Within optB88-vdW, NbIr₃Ga₂ (P4/mmm) (at 5 GPa) is found to have a density of states N(E) averaged over approximately E_F ± 0.2 eV of 0.302 states/eV per atom.

RuFe₃Ga₄ (P4/mmm) was studied in PET-OMat-S (machine-learned potential), where its compression modulus equals 122 GPa.

Within DFT-PBEsol, PbGeAs₂ (P4̄m2) (remark: doubtful: the cell is unstable against strain in DFT) is found to have a stiffness matrix element C11 of 50.18 GPa, a stiffness matrix element C12 of 25.50 GPa, a stiffness matrix element C13 of 46.95 GPa, a stiffness matrix element C33 of 90.62 GPa and a stiffness matrix element C44 of -35.01 GPa.

Within BEEF-vdW, Cs2TiCl4IBr (I4mm) (remark: doubtful: it includes the strain energy of another functional's geometry) is found to have a formation enthalpy of -1.85 eV per atom.

Within AM05, AlB2-type hafnium diboride (+2% uniaxial strain along [0001]) is found to have a density of states N(E) averaged over approximately E_F ± 0.2 eV of 0.101 states/eV per atom, a total energy per atom referenced to zero strain of 5.255 meV atom⁻¹ and a uniaxial stress (tension positive) of 8.745 GPa.

As measured, unstrained Ag2CO3 (P21/m) has a volume of 12.57 Å³/atom (diffraction). Within DFT-PBEsol, monoclinic disilver carbonate (+0.75% uniaxial strain along [100]) is found to have a mean atomic volume of 12.4 Å³/atom.

Within DFT-PBEsol, ErAuZn₄ (F4̄3m) is found to have a mean atomic volume of 16.4 Å³/atom.

Within TASK, Kr (P63/mmc) (remark: doubtful) is found to have a hole effective mass m_h* harmonically averaged over directions of 3.858 m0.